| formula | symmetry | case | functional | volume [Å³/atom] | measured |
|---|---|---|---|---|---|
| copper iron selenide (CuFeSe₂) | P3m1 | - | PET-OMat-S (machine-learned potential) | 21.4 | CuFeSe2 (P-42c): volume 21.12 Å³/atom (diffraction) |
| β-PdCu | - | at 3 GPa | DFT-r2SCAN | 13.1 | PdCu (Pm-3m) at ambient pressure: volume 13.34 Å³/atom (diffraction) |
| In₇P₅As₂ | R3m | +0.5% biaxial strain in the (0001) plane | GFN1-xTB (tight binding) | 27.1 | - |
| CrFe2Co2Ni7 | P-4m2 | - | MACE-MPA-0 (machine-learned potential) | 11.2 | - |